| Compound | Symmetry | Method | Theoretical smallest direct gap [eV] | lab value |
|---|---|---|---|---|
| Al₃Ga₂N₅ | Imm2 | M06-SX | 4.846 | Al0.6Ga0.4N (alloy, wurtzite, P63mc): band gap = 4.72 eV (film, 295 K, optical transmission) |